Simulation summary

| Crystal | Space group | Case | Functional | Remark | Result | experimental value |
|---|---|---|---|---|---|---|
| α-silver(II) fluoride | Pbca | (100)-oriented surface, half a plane of Ag termination above F | r²SCAN | - | tensile surface stress τ averaged over in-plane directions -1.0 N/m | - |
| BaMgF4 (barium magnesium fluoride) | Cmc21 | (110)-oriented surface, F termination above Ba, from the bulk band edges | r²SCAN | - | conduction band minimum below the vacuum level -0.5 eV | - |
| Ba3(BO3)P | P63/mmc | Ba vacancy (V(Ba)), Wyckoff 4f, x = 1/3, y = 2/3, z = 0.6 | r²SCAN with HSE06 band edges | further charges may be stable | (-2/-1) level relative to the valence band maximum 0.55 eV; (-2/-1) level's depth below the conduction band minimum 1.72 eV | - |
| Ca3Ti2O7 | I4/mmm | (001)-oriented surface, CaO termination above TiO2, from the bulk band edges | r²SCAN | - | conduction band minimum below the vacuum level 2.4 eV | - |
| Ge5Si11 | Cm | N on Ge's site, site 2a at 0.53 0 0.61 | r²SCAN with HSE06 band edges | - | luminescence band width at room temperature for capture of a hole by the defect with charge -1 0.28 eV | - |
| CrTi2O5 | P-1 | (010)-oriented surface, Cr2O2 termination above O, from the bulk band edges | r²SCAN+U | - | conduction band minimum below the vacuum level 3.1 eV | - |
| GdTaO4 (gadolinium tantalate) | P2/c | - | r²SCAN | - | volume per atom 13 Å^3/atom | volume = 12.61 Å³/atom (diffraction) |
| 4H-silicon carbide | - | Cu at an interstitial site (Cu(i)) | HSE06 | - | (0/+1) level's depth below the conduction band minimum 0.05 eV | - |
| 2H-tungsten disulfide | - | complex formed by Mo incorporated on the W sublattice and C incorporated on the S sublattice (Mo(W)–C(S)) | HSE06 | - | (-1/0) level relative to the valence band maximum 0.55 eV; (-1/0) level's depth below the conduction band minimum 0.96 eV; (-2/-1) level relative to the valence band maximum 1.46 eV; (-2/-1) level's depth below the conduction band minimum 0.05 eV | - |
| ErPO4 (erbium phosphate) | I41/amd | Hf incorporated on the Er sublattice (Hf(Er)) | r²SCAN with HSE06 band edges | - | number of unpaired spins in the +1 charge state (4f electrons not counted) 0.00; number of unpaired spins in the 0 charge state (4f electrons not counted) 1; number of unpaired spins in the -1 charge state (4f electrons not counted) 0.00; number of unpaired spins in the -2 charge state (4f electrons not counted) 1; number of unpaired spins in the -3 charge state (4f electrons not counted) 0.00 | - |
| TaVO4 | P2/c | (111)-oriented surface, O termination above O and O, from the bulk band edges | r²SCAN+U | - | IP 5.8 eV | - |
| LiGe2N3 | Cmc21 | (110)-oriented surface, LiGeN termination above N | r²SCAN | - | surface energy γ 1.5 J/m^2 | - |
| YAG (YAG) | Ia-3d | Hf incorporated on the Y sublattice (Hf(Y)) | DD-RSH-CAM | further charges may be stable | (0/+1) level relative to the valence band maximum 6.68 eV; (0/+1) level's depth below the conduction band minimum 1.47 eV; (-1/0) level relative to the valence band maximum 7.71 eV; (-1/0) level's depth below the conduction band minimum 0.43 eV | - |
| monoclinic hafnium oxide | - | complex formed by Sn incorporated on the Hf sublattice and In incorporated on the Hf sublattice (Sn(Hf)–In(Hf)) | r²SCAN | - | minimum energy found with respect to the nearest pair for charge -1 and defect–defect distance 4.54 Å 0.06 eV | - |
| BiInO2 | P63/mmc | neutral O vacancy, O-rich | r²SCAN | - | E_f 3.8 eV | - |
| K2U3O8(IO3)4 | P-1 | (010)-oriented surface, O termination above O and K | r²SCAN | - | offset of occupied surface levels above the VB edge 0.18 eV; tensile surface stress τ averaged over in-plane directions 0.6 N/m | - |
| YBiSe3 | P21/m | Bi-on-Se antisite (Bi(Se)), lattice site 2e (0.75, 0.25, -0.02), growth environment where the defect forms most readily | r²SCAN+rVV10 with HSE06 band edges | further charges may be stable | E_form (EF at midgap) 0.60 eV | - |
| TbCo3B2 | P6/mmm | (0001)-oriented surface, half a plane of Co termination above TbB2 | r²SCAN | - | outward displacement of the outermost Co atoms relative to the slab centre -0.43 Å | - |
| YScO3 (yttrium scandate) | Ibca | (101)-oriented surface, YO2 termination above O, from the bulk band edges | r²SCAN | - | IP 5.4 eV | - |
| Cs2KVF6 | R-3m | (10-11)-oriented surface, half a plane of K termination above Cs, from the bulk band edges | HSE06 | - | IP 3.8 eV | - |
| Hf3SiO8 | I-42m | (001)-oriented surface, 2 O termination above 2 Hf, from the bulk band edges | HSE06 | - | IP 8.9 eV | - |
| BaGe2F6 | C2/c | (001)-oriented surface, F termination above F and F, from the bulk band edges | HSE06 | - | IP 7.3 eV | - |
| GaN (gallium nitride) | P63mc | migration of the Ag interstitial, wurtzite, charge state +1 | HSE06 | - | energy barrier for migration within the (0 0 1) plane 0.34 eV | - |
| As2Te1.111Se1.889 | C2/m | chemically disordered alloy | r²SCAN+rVV10 | - | alloy mixing energy E_mix 7.3 meV/atom; alloy interaction parameter 0.052 eV per shared site; crystal density 5.56 g/cm³; relative excess volume V^E/V_Vegard 1.3 % | - |
| AgCrF7 | Pnma | (010)-oriented surface, 2 F termination above AgCrF3, from the bulk band edges | HSE06 | - | IP 9.6 eV | - |
| Sr2SnO4 (strontium orthostannate) | P42/ncm | (100)-oriented surface, half a plane of O termination above O | r²SCAN | - | surface energy γ 1.1 J/m^2 | - |
| CuNbO3 | C2/m | C on O's site, site 4i at 0.13 0 0.44 | r²SCAN with HSE06 band edges | further charges may be stable | (+3/+4) level relative to the valence band maximum 0.73 eV; (+3/+4) level's depth below the conduction band minimum 1.47 eV; (+2/+3) level relative to the valence band maximum 0.97 eV; (+2/+3) level's depth below the conduction band minimum 1.24 eV; (-2/+2) level relative to the valence band maximum 0.99 eV; (-2/+2) level's depth below the conduction band minimum 1.21 eV | - |
| MoNBr3 | P-1 | - | r²SCAN+rVV10 | - | single-layer thickness (outermost atoms, center to center) 6.33 Å; center-to-center distance between adjacent layers in the bulk 7.18 Å; shortest interlayer contact 3.48 Å | - |
| Cu2GeTe1.467Se1.533 | Imm2 | random alloy | r²SCAN+rVV10 | - | alloy mixing energy E_mix 15.2 meV/atom; alloy interaction parameter 0.122 eV per shared site; crystal density 5.93 g/cm³; relative excess volume V^E/V_Vegard 0.1 % | - |
| MgGeAs2 (magnesium germanium arsenide) | I-42d | O incorporated on the As sublattice (O(As)) | HSE06 | - | (0/+1) level relative to the valence band maximum 0.10 eV; (0/+1) level's depth below the conduction band minimum 1.42 eV; (-1/0) level relative to the valence band maximum 0.76 eV; (-1/0) level's depth below the conduction band minimum 0.76 eV | - |
| FeTaSe4 | Pmn21 | - | r²SCAN+rVV10 | - | energy per unit area required to peel a layer from the bulk 22.4 meV Å⁻²; energy of exfoliation 75 meV/atom; density of states D(EF) of the free-standing layer 0.18 per eV per atom; energy overlap between the valence and conduction bands of a single layer 0.08 eV; monolayer WF 5.25 eV | - |
| CaZrO3 | R-3 | (0001) surface, ending in Ca over 3 O, from the bulk band edges | r²SCAN | - | IP 4.5 eV | - |